optB88-vdW predicts that delta-Al3Pd2 (P-3m1, #164) (at 4.5 GPa) (remark: without LO-TO splitting) has a top optical phonon of 340 cm-1.
AM05 gives Cd2Mg2S3Te (Cmmm, #65) (remark: without LO-TO splitting) a top optical phonon of 269 cm-1.
HSEsol gives CdLiNaO2 (C2/m, #12) (remark: without LO-TO splitting) a top optical phonon of 572 cm-1.
DFT-PBEsol gives CMgN2 (R-3m, #166) (-3% uniaxial strain along [11-20]) (remark: without LO-TO splitting) a top optical phonon of 2157 cm-1.
SevenNet-0+D3(BJ) (machine-learned potential) gives Al2InN5Sc2 (R3m, #160) (remark: without LO-TO splitting) a top optical phonon of 721 cm-1.
PET-OMAD-S+D3(BJ) (machine-learned potential) gives CS2 (Cmce) (remark: doubtful: it relaxed to a cell whose proportions differ from the given one's by over 8%; without LO-TO splitting) a top optical phonon of 1551 cm-1. Measurements on CS2 (Cmce) find a highest zone-centre phonon of 1530 cm⁻¹ (ATR infrared).
PET-MAD-S 1.6 (machine-learned potential) gives AuGa3Mg3Pt2 (P-62m, #189) (remark: doubtful: it relaxed to a cell whose proportions differ from the given one's by over 8%; without LO-TO splitting) a top optical phonon of 230 cm-1.
PET-OMat-S (machine-learned potential) predicts that V3W5 (Im-3m, #229) (remark: without LO-TO splitting) has a top optical phonon of 292 cm-1.
PBE0-1/3 gives Cu2S3Si (Cmc2_1, #36) (remark: without LO-TO splitting) a top optical phonon of 587 cm-1.
DFT-PBEsol predicts that AgAlScZn (F-43m, #216) (on the lattice of ScCuZnAl) (remark: without LO-TO splitting) has a top optical phonon of 289 cm-1.
DFT-r2SCAN gives GeSi2Sn3 (Imm2, #44) (remark: without LO-TO splitting) a top optical phonon of 352 cm-1.
DFT-PBEsol predicts that Mg3Te4Zn (P-43m, #215) (+4.5% biaxial strain in the (111) plane) (remark: without LO-TO splitting) has a top optical phonon of 257 cm-1.
DFT-PBEsol gives Al3As2InN2 (Cm, #8) (remark: without LO-TO splitting) a top optical phonon of 552 cm-1.
DFT (LDA) predicts that D022 Al3V (I4/mmm, #139) (remark: without LO-TO splitting) has a top optical phonon of 404 cm-1.
rVV10 gives BN (Fmm2) (remark: without LO-TO splitting) a top optical phonon of 1327 cm-1. Experiment gives BN (hexagonal, AA' stacking, P63/mmc) a highest zone-centre phonon of 1366 cm⁻¹ (Raman spectroscopy).
DFT-PBEsol predicts that Ba2GeSe4 (P2_1/m, #11) (remark: without LO-TO splitting) has a top optical phonon of 285 cm-1.
PET-OMAD-S (machine-learned potential) gives Be2Hg2SSe3 (P3m1, #156) (on the lattice of Cd2Be2SSe3) (remark: without LO-TO splitting) a top optical phonon of 606 cm-1.
DFT-PBEsol predicts that F6FeFr (R-3, #148) (remark: without LO-TO splitting) has a top optical phonon of 663 cm-1.
DFT-r2SCAN gives HgHfCl6 (R-3) (+4.5% uniaxial strain along [0001], other dimensions held) (remark: without LO-TO splitting) a top optical phonon of 332 cm-1.
DFT-HSE06 predicts that Ca3GaO (Pm-3m, #221) (-0.8% biaxial strain in the (001) plane) (remark: without LO-TO splitting) has a top optical phonon of 306 cm-1.
DFT-HSE06 gives MoZr3 (Immm, #71) (remark: without LO-TO splitting) a top optical phonon of 206 cm-1.
DFT-HSE06 gives CoCrFePb (F-43m, #216) (remark: doubtful; without LO-TO splitting) a top optical phonon of 188 cm-1.
DFT-r2SCAN predicts that AuBi3Ca6Cu2 (Immm, #71) (remark: without LO-TO splitting) has a top optical phonon of 192 cm-1.
DFT-r2SCAN predicts that KNa2POS3 (Cm) (at 0.5 GPa) (remark: without LO-TO splitting) has a top optical phonon of 1026 cm-1.